Computed values

formula & space group & case & theory & remark & result & experiment \\
\hline
CsIrS2 & P-3m1, #164 & - & DD-r²SCANH & - & computed smallest direct gap 2.572 eV & - \\
hexagonal Pd$_{5}$In & P-62m & - & optB88-vdW & - & volume 16.0 Å³ per atom & - \\
orthorhombic Nb$_{5}$Mo & Cmmm & uniaxial [010] strain of -2.4% & DFT-HSE06 & - & computed band gap 0.00 eV & - \\
trigonal Cd$_{5}$MgSe$_{3}$Te$_{3}$ & P3m1 & - & r²SCAN+D4 & - & volume 31.3 Å³ per atom & - \\
monoclinic CdHgVO$_{4}$ & Cm & - & DFT-r2SCAN & - & mean distance from the Hg site to its 5 nearest neighbours 2.643 Å & - \\
tetragonal LaEuPo$_{2}$ & P4/mmm & +2.25% shear deformation between [001] and [100] & PBEsol+SOC & - & density of states within about 0.2 eV of the Fermi level 0.682 states/eV per atom; largest spin moment on one atom 6.586 μB; largest orbital moment on one atom, in size 0.141 μB & - \\
orthorhombic Mg$_{4}$Al & Immm & - & DFT-HSE06 & doubtful: it includes the strain energy of another functional's geometry & energy of formation 0.02 eV per atom & - \\
rhombohedral BaIrGa$_{2}$ & R-3m & - & DFT-PBEsol & - & computed band gap 0.00 eV & - \\
BaN$_2$Ti & I$\bar{4}$2d & - & DFT-PBEsol & - & elastic constant C13 81.75 GPa; elastic constant C33 100.7 GPa; elastic constant C44 36.46 GPa; Poisson's ratio (Hill average) 0.349; longitudinal speed of sound in a polycrystal 5.279 km/s; transverse speed of sound in a polycrystal 2.542 km/s & - \\
triclinic BaCu$_{2}$GeS$_{3}$Se & P1 & -2% (100) biaxial strain & PET-OMat-S (machine-learned potential) & doubtful: the cells may differ in a second way, such as a distortion that only some of them made, so their differences needn't come from the stated change; without LO-TO splitting & top optical phonon 361 cm⁻¹ & - \\
Pb2GeSn & P3m1 & - & DFT (LDA) & - & lowest optical phonon at the zone centre (negative if imaginary) 22.46 cm⁻¹ & - \\
rhombohedral CoPdGe$_{4}$ & R-3m & -1% (0001) biaxial strain & PET-OMat-S (machine-learned potential) & - & energy relative to the unstrained cell 1.693 meV/atom; mean in-plane stress, positive in tension -1.639 GPa & - \\
TlSbF4 & C2 & +2% biaxial strain in the (001) plane & HSE06+BSE & - & binding energy of the lowest direct exciton 1.302 eV; energy of the lowest bright exciton 4.135 eV; refractive index at 589 nm with excitons 1.855 & - \\
tetragonal LaRhSi$_{3}$ & I4mm & - & r²SCAN-L & - & energy of formation -0.77 eV per atom & - \\
rhombohedral Mg$_{2}$CdZnSe$_{4}$ & R3m & - & SevenNet-l3i5 (machine-learned potential) & - & volume 26.9 Å³ per atom & - \\
AuZnIn & F-43m & - & DFT-PBEsol & - & resistivity at 300 K 7.3 μΩ cm & - \\
HfScCu & I4mm & - & DFT-PBEsol & - & density of states within about 0.2 eV of the Fermi level 1.339 states/eV per atom; mean Fermi velocity 2.200 10⁵ m/s; shear modulus (Hill average) 42.49 GPa; Young's modulus (Hill average) 111.1 GPa; elastic constant C11 149.8 GPa; elastic constant C12 56.13 GPa & - \\
rhombohedral Pb$_{2}$SnBr$_{6}$ & R-3m & pressurized to 3 GPa & rSCAN & - & computed smallest direct gap 2.304 eV & - \\
shcherbinaite (vanadia) & - & +3% biaxial strain parallel to (100), zero out-of-plane strain & DFT-PBEsol & without LO-TO splitting & top optical phonon 1036 cm⁻¹ & unstrained V2O5 (layered V2O5 (PDF 41-1426), Pmmn): highest zone-centre phonon 996 cm⁻¹ (powder, operando Raman spectroscopy) \\
trigonal ZrVSe$_{3}$Te & P3m1 & - & DFT-HSE06 & - & density of states within about 0.2 eV of the Fermi level 0.261 states/eV per atom; spin polarisation near the Fermi level 52.19 %; largest spin moment on one atom 1.792 μB & - \\
tetragonal HfSnO$_{4}$ & I-4m2 & +0.8% (110) biaxial strain & vdW-DF3-opt2 & - & volume 14.2 Å³ per atom & - \\
LaFeAl4Ge2 & R-3m & - & DFT-PBEsol & - & energy of formation -0.35 eV per atom & - \\
tetragonal Co$_{2}$RuSi$_{2}$ & I4/mmm & - & mBEEF & - & density of states within about 0.2 eV of the Fermi level 0.964 states/eV per atom & - \\
KMgCuSe2 & P2/c & - & DFT-r2SCAN & - & volume 26.4 Å³ per atom & - \\
monoclinic Ba$_{2}$SrCa$_{3}$Mg$_{6}$ & C2/m & - & DFT-PBEsol & - & volume 33.8 Å³ per atom & - \\
rhombohedral ordered Mg$_{0.4}$Zn$_{0.6}$ & R-3m & - & DFT-PBEsol & - & volume 17.3 Å³ per atom & - \\
rhombohedral IGZO (InGaZnO$_{4}$) & R3m & +1.5% shear deformation between [0001] and [11-20] & GW (G0W0 from r²SCAN) & - & computed smallest direct gap 3.105 eV & unstrained InGaZnO4 (R-3m): band gap 3.27 eV (powder, optical gap) \\
tetragonal ordered Mg$_{0.5}$Hg$_{0.5}$S & P-4m2 & - & DFT-PBEsol & - & lowest optical phonon at the zone centre (negative if imaginary) 52.90 cm⁻¹ & - \\
tetragonal Zr$_{2}$GeAsTe$_{2}$ & P-4m2 & - & rVV10 & - & volume 23.0 Å³ per atom & - \\
monoclinic Au$_{2}$Ga$_{2}$Se$_{3}$Te & C2 & - & optB88-vdW & doubtful: it includes the strain energy of another functional's geometry & energy of formation -0.26 eV per atom & - \\
tetragonal HfZrZnAg & P4mm & - & DFT-r2SCAN & - & resistivity times mean free path, ρλ (in the basal plane) 16.82 10⁻¹⁶ Ω m²; resistivity times mean free path, ρλ (along c) 34.14 10⁻¹⁶ Ω m² & - \\
rhombohedral Li$_{4}$RaSb$_{2}$ & R-3m & +1% (0001) biaxial strain & DFT-PBEsol & without LO-TO splitting & top optical phonon 351 cm⁻¹ & - \\